Calculated properties

We ran DFT (PBEsol) on Ta3Hf4TiSi8 [Pmm2, No. 25] (remark: doubtful: it includes the strain energy of another functional's geometry) and found that its formation energy from the elements is -0.45 eV per atom.
We ran DFT-LDA on a 2D sheet of palladium thiophosphate (Pd3P2S8) [P-3m1, No. 164] (1 layer) and found that its formation energy from the elements is -0.36 eV per atom.
When InGa2Al2As5 [R3m, No. 160] is calculated with PET-OMat-S (machine-learned potential), the formation energy from the elements is -0.35 eV per atom.
When HfSn3O8 [Immm, No. 71] is calculated with r2SCAN meta-GGA, the formation energy from the elements is -2.38 eV per atom.
We ran DFT (PBEsol) on HfZrO4 [Pmmn] and found that its formation energy from the elements is -3.57 eV per atom.
When WMoP2As2 [Cm, No. 8] is calculated with DFT (PBEsol), the formation energy from the elements is -0.34 eV per atom.
We ran PBE+D3(BJ) on a 2D sheet of CeZrO2S2 [R3m, No. 160] (1 layer) and found that its formation energy from the elements is -2.49 eV per atom.
When CoAg [P-6m2] is calculated with DFT (PBEsol), the formation energy from the elements is 0.46 eV per atom.
We ran r2SCAN meta-GGA on lanthanum hafnate pyrochlore and found that its formation energy from the elements is -3.85 eV per atom.
When GeBiSbTe4 [P2, No. 3] is calculated with DFT (PBE), the formation energy from the elements is -0.06 eV per atom.
When a 2D sheet of 1T-titanium diselenide [P-3m1, No. 164] (1 layer) is calculated with optB86b-vdW (remark: doubtful: it includes the strain energy of another functional's geometry), the formation energy from the elements is -1.05 eV per atom.
When a 2D sheet of bismuth triiodide (BiI3) is calculated with PET-OMat-S (machine-learned potential), the formation energy from the elements is -0.63 eV per atom.
We ran DFT (PBEsol) on Ni4TiSiO8 [F-43m, No. 216] and found that its formation energy from the elements is -1.61 eV per atom.
When NbWTe4 [P-6m2, No. 187] is calculated with r2SCAN meta-GGA (remark: doubtful: it includes the strain energy of another functional's geometry), the formation energy from the elements is -0.31 eV per atom.
We ran rev-vdW-DF2 on a 2D sheet of NbWSe4 [Cm, No. 8] (1 layer) (remark: doubtful: it includes the strain energy of another functional's geometry) and found that its formation energy from the elements is -0.60 eV per atom.
We ran r2SCAN meta-GGA on InGa5P3As3 [P31m, No. 157] and found that its formation energy from the elements is -0.44 eV per atom.
We ran PBE+D3(BJ) on In2Ga2SSe3 [P3m1] and found that its formation energy from the elements is -0.51 eV per atom.
When K6Cl5Br [C2/m, No. 12] is calculated with PET-OMat-S (machine-learned potential), the formation energy from the elements is -2.06 eV per atom.
When SnSi2GeO8 [C2, No. 5] is calculated with PW91, the formation energy from the elements is -2.05 eV per atom.
When cubic strontium disilicide is calculated with SCAN (remark: doubtful: it includes the strain energy of another functional's geometry), the formation energy from the elements is -0.39 eV per atom. As measured, SrSi2 (I41/amd) has a formation enthalpy of -120.9 kJ/mol, or -0.4177 eV/atom (298 K, Knudsen effusion mass spectrometry and weight loss).
When α-MoSi2 [I4/mmm] is calculated with rVV10 (remark: doubtful: it includes the strain energy of another functional's geometry), the formation energy from the elements is -0.33 eV per atom. Experiment gives it a formation enthalpy of -132 kJ/mol (298 K, Knudsen effusion).
We ran PET-MAD-S 1.6 (machine-learned potential) on A15 niobium-tin [Pm-3n, No. 223] and found that its formation energy from the elements is -0.22 eV per atom. In the lab, NbSn0.3333 (alloy, Pm-3n) shows a formation enthalpy of -0.1678 eV/atom (298 K, Knudsen effusion mass spectrometry at high temperature).
When TiTaC2 [R-3m, No. 166] is calculated with rev-vdW-DF2 (remark: doubtful: it includes the strain energy of another functional's geometry), the formation energy from the elements is -0.87 eV per atom.
We ran DFT (PBE) on In4BP5 [Cm] and found that its formation energy from the elements is -0.09 eV per atom.